DFT results

cubic TiWCuAl in F-43m
functional: PET-MAD-S 1.6 (machine-learned potential)
remark: without LO-TO splitting
highest-frequency Γ mode without LO–TO splitting: 283 cm-1

rhombohedral InAlN2 in R-3m
functional: DFT-PBEsol
remark: without LO-TO splitting
highest-frequency Γ mode without LO–TO splitting: 607 cm-1

In2AlN3 in P-3m1, +3% shear strain between [0001] and [11-20]
functional: DFT-PBEsol
remark: without LO-TO splitting
highest-frequency Γ mode without LO–TO splitting: 607 cm-1

rock-salt tin monoarsenide in Fm-3m
functional: optB88-vdW
remark: without LO-TO splitting
highest-frequency Γ mode without LO–TO splitting: 46 cm-1

calcite-type scandium orthoborate in R-3c
functional: DFT-PBEsol
remark: without LO-TO splitting
highest-frequency Γ mode without LO–TO splitting: 1216 cm-1

trigonal Ga3P2As in P3m1
functional: DFT-PBEsol
remark: without LO-TO splitting
highest-frequency Γ mode without LO–TO splitting: 365 cm-1

cubic dimagnesium stannide, +2% (001) biaxial strain, out-of-plane dimension fixed
functional: PET-OMat-S (machine-learned potential)
remark: without LO-TO splitting
highest-frequency Γ mode without LO–TO splitting: 198 cm-1
lab value: unstrained Mg2Sn (antifluorite, Fm-3m): highest zone-centre phonon = 221 cm⁻¹ (ceramic, 300 K, Raman spectroscopy)

rhombohedral digallium trisulfide in R-3c
functional: DFT-PBEsol
remark: without LO-TO splitting
highest-frequency Γ mode without LO–TO splitting: 363 cm-1
lab value: Ga2S3 (Cc): highest zone-centre phonon = 407 cm⁻¹ (powder, Raman scattering)

rock-salt titanium(III) nitride, under uniaxial strain of -3.6% in the [110] direction, other dimensions fixed
functional: DFT-PBE
remark: without LO-TO splitting
highest-frequency Γ mode without LO–TO splitting: 567 cm-1

CsCl-type YMg
functional: MACE-MPA-0 (machine-learned potential)
remark: without LO-TO splitting
highest-frequency Γ mode without LO–TO splitting: 209 cm-1

2H-SiC in P63mc
functional: Vashishta (force field)
remark: without LO-TO splitting
highest-frequency Γ mode without LO–TO splitting: 1009 cm-1
lab value: SiC (3C (zinc blende), F-43m): highest zone-centre phonon = 797.5 cm⁻¹ (292 K, FTIR reflectance)

cubic NbMo in Pm-3m
functional: DFT-PBEsol
remark: without LO-TO splitting
highest-frequency Γ mode without LO–TO splitting: 258 cm-1

MgZnO2 in P-6m2, +1% uniaxial strain along [1-100]
functional: PET-OMat-S (machine-learned potential)
remark: without LO-TO splitting
highest-frequency Γ mode without LO–TO splitting: 482 cm-1

reidite (zirconium(IV) silicate) in I41/a
functional: PET-OMAD-S (machine-learned potential)
remark: without LO-TO splitting
highest-frequency Γ mode without LO–TO splitting: 867 cm-1
lab value: highest zone-centre phonon = 887 cm⁻¹ (298 K, Raman)

cubic hafnium oxysulfide in P213
functional: DFT-PBEsol
remark: without LO-TO splitting
highest-frequency Γ mode without LO–TO splitting: 606 cm-1

CuAlTe2 in I-42d
functional: PET-OMAD-S (machine-learned potential)
remark: without LO-TO splitting
highest-frequency Γ mode without LO–TO splitting: 311 cm-1

YGaPb in F-43m
functional: DFT-PBEsol
remark: without LO-TO splitting
highest-frequency Γ mode without LO–TO splitting: 160 cm-1

rhombohedral B2PSb in R3m
functional: rev-vdW-DF2
remark: without LO-TO splitting
highest-frequency Γ mode without LO–TO splitting: 746 cm-1

trigonal GaAl2SbP2 in P3m1
functional: PET-OMat-S+D3(BJ) (machine-learned potential)
remark: without LO-TO splitting
highest-frequency Γ mode without LO–TO splitting: 432 cm-1

gamma''-NbNi3 in I4/mmm
functional: DFT-PBEsol
remark: without LO-TO splitting
highest-frequency Γ mode without LO–TO splitting: 245 cm-1

tetragonal Ti2Cd in I4/mmm
functional: PET-OMAD-S (machine-learned potential)
remark: without LO-TO splitting
highest-frequency Γ mode without LO–TO splitting: 286 cm-1

trigonal InAl2P2Sb in P3m1
functional: PET-OMAD-S (machine-learned potential)
remark: without LO-TO splitting
highest-frequency Γ mode without LO–TO splitting: 408 cm-1

tetragonal Ti2RuAl in P4/mmm
functional: DFT-PBEsol
remark: without LO-TO splitting
highest-frequency Γ mode without LO–TO splitting: 320 cm-1

tetragonal CaCrS4 in I41/amd
functional: DFT-PBEsol
remark: without LO-TO splitting
highest-frequency Γ mode without LO–TO splitting: 539 cm-1

Cd2HgSeTe2 in I-4m2
functional: PET-OMat-S (machine-learned potential)
remark: without LO-TO splitting
highest-frequency Γ mode without LO–TO splitting: 153 cm-1

tetragonal RuWN in P4/nmm
functional: PET-MAD-S 1.6 (machine-learned potential)
remark: without LO-TO splitting
highest-frequency Γ mode without LO–TO splitting: 684 cm-1

rhombohedral Ru4GeSi3 in R3
functional: PET-OMAD-S (machine-learned potential)
remark: without LO-TO splitting
highest-frequency Γ mode without LO–TO splitting: 426 cm-1

tetragonal B3As2Sb in I-4m2
functional: DFT-PBEsol
remark: without LO-TO splitting
highest-frequency Γ mode without LO–TO splitting: 687 cm-1

trigonal TaWC in P3m1, in the TaNbC lattice
functional: PET-OMAD-S (machine-learned potential)
remark: without LO-TO splitting
highest-frequency Γ mode without LO–TO splitting: 629 cm-1

Ba2NCl in R-3m
functional: DFT-PBEsol
remark: without LO-TO splitting
highest-frequency Γ mode without LO–TO splitting: 360 cm-1

antifluorite diberyllium carbide
functional: DFT-PBEsol
remark: without LO-TO splitting
highest-frequency Γ mode without LO–TO splitting: 712 cm-1

zinc-blende cadmium(II) telluride in F-43m, +2% (001) biaxial strain, out-of-plane dimension fixed
functional: PET-MAD-S 1.6 (machine-learned potential)
remark: without LO-TO splitting
highest-frequency Γ mode without LO–TO splitting: 125 cm-1
lab value: unstrained CdTe (F-43m): highest zone-centre phonon = 141 cm⁻¹ (Raman scattering)